DFT results

crystal, symmetry, case, method, result, experiment
TeBr₂Cl₂, No. 15, -, r²SCAN+rVV10, formation energy per atom -0.59 eV atom⁻¹, -
Na₆CdTe₄, No. 186, -, r²SCAN+rVV10, dh 6.6 pC/N; algebraically smallest principal piezoelectric strain constant under a polar-axis field -7.7 pC/N; highest piezoelectric charge constant in shear 25.4 pC/N; maximum thickness-shear electromechanical coupling coefficient k² 6.4 %, -
tantalum dioxyfluoride (TaO₂F), No. 51, -, HSE06 hybrid DFT, calculated minimum direct band gap 4.39 eV, "TaO2F (Pm-3m): optical gap 4.1 eV (powder, diffuse reflectance)"
NbZnAl2, I4/mmm, -, r2SCAN meta-GGA, volume 15.4 Å^3/atom, -
aluminum oxyhydroxide (AlO(OH)), No. 36, -, HSE06 hybrid DFT, calculated minimum direct band gap 7.35 eV, -
LaNiGe, No. 109, -, r2SCAN meta-GGA, volume 21.1 Å^3/atom, -
Cu₃CdSeI₃, No. 164, -, r²SCAN+D4, electron effective mass 0.36 m_0, -
Ba₃SrB₈S₁₆, No. 89, "temperature: 300, mass of: Sr, mass: 137.3", "Boltzmann equation in r²SCAN, with Sr's mass set to 137.3", "directionally averaged κL at 300 K from the r2SCAN phonon BTE with one element's mass altered 7.86 W/m·K; r2SCAN Boltzmann-transport lattice thermal conductivity κl along the best-conducting direction at 300 K after mass substitution on one element 18.63 W/m·K; lattice thermal conductivity along the least conductive direction at 300 K (BTE, r2SCAN, one element's atomic mass modified) 2.48 W/m·K; ratio of maximum to minimum directional lattice thermal conductivity at 300 K from the Boltzmann transport equation with r2SCAN and an altered atomic mass for one element 7.50; κ_lat (avg., isotopically pure, 300 K, r2SCAN-BTE, mass of one element modified) 8.25 W/m·K; mean phonon Γ/ω at 300 K (r2SCAN BTE, atomic mass of one species altered) 1.6 %", -
NaSbTe₂, No. 166, -, HSE06 hybrid DFT, formation energy per atom -0.50 eV atom⁻¹, -
CsHgBO₃, No. 198, -, an optimally tuned hybrid (PBE-based), tuned short-range Fock exchange fraction α 26.6 %; spread of the WF selected for tuning 0.93 Å², -
TiAs, P63/mmc, -, r2SCAN meta-GGA, formation energy per atom -1.06 eV atom⁻¹, -
BaLuCuS₃, No. 63, -, r²SCAN+rVV10, mass density 5.93 g/cm³; signed distance to the hull of all other phases (positive above) -62 meV/atom; crystal binding energy relative to isolated atoms 5.34 eV atom⁻¹, -
lead magnesium tungstate (Pb₂MgWO₆), No. 146, -, HSE06 hybrid DFT, calculated minimum direct band gap 4.13 eV; mass density 9.29 g/cm³; signed distance to the hull of all other phases (positive above) 33 meV/atom, Pb2MgWO6 (C2221): density 9190 kg/m³
In₂Al₂Si₃O₁₀, No. 43, -, HSE06 hybrid DFT, calculated minimum direct band gap 4.55 eV, -
Sc2MoC2N, P63/mmc, at: M, "PBEsol, harmonic", "lowest Γ-point optical phonon frequency (PBEsol, negative if imaginary) 95 1/cm; PBEsol wavenumber of the highest mode at q = 0 with no LO-TO correction 639 1/cm; lowest phonon frequency at cell-doubling q-points (PBEsol, negative if imaginary) 50 1/cm; PBEsol minimum phonon frequency ω_min (negative if imaginary, otherwise set to 0) 0 1/cm; ω_max (PBEsol phonons) 667 1/cm; ⟨ωph⟩ from PBEsol 392 1/cm", -
LiTi₂Si₂, No. 71, -, DFT (PBE), total magnetic moment per atom 0.00 Bohr magnetons per atom, -
CsGaTe₂, No. 119, -, r²SCAN+rVV10, hole effective mass in the heaviest direction 26.59 m_0; energy separation to the next band at the valence band maximum 1.23 eV; smallest splitting between the lowest and next conduction bands near the conduction band minimum 1.18 eV; smallest separation ΔE_min to the next band for near-edge hole states 0.68 eV, -
Sc(CN₂)F, No. 47, -, HSE06 hybrid DFT, calculated VBM–CBM gap 4.07 eV, -
La5B2N6, C2/m, -, r²SCAN+rVV10, volume 15.4 Å^3/atom, volume 15.60 Å³/atom (diffraction)
KNaTl₂Se₄, No. 97, -, r²SCAN+rVV10, formation energy per atom -0.73 eV atom⁻¹, -
Hf₃W₂Ga₃H, No. 193, -, "a learned potential, at 300 K with vibrations, on a structure that the potential relaxed and DFT didn't", mean atomic volume at T = 300 K from a machine-learned force field with lattice vibrations 15.68 Å^3/atom, -
LiPdH, P4/mmm, -, r2SCAN meta-GGA, bulk resistivity at room temperature 3.8 μΩ·cm, -
Ca₃YSbTe₃, No. 221, -, HSE06 hybrid DFT, total magnetic moment per atom 0.00 Bohr magnetons per atom, -
potassium disulfide (K₂S₂), No. 71, -, HSE06 hybrid DFT, calculated minimum direct band gap 2.94 eV, -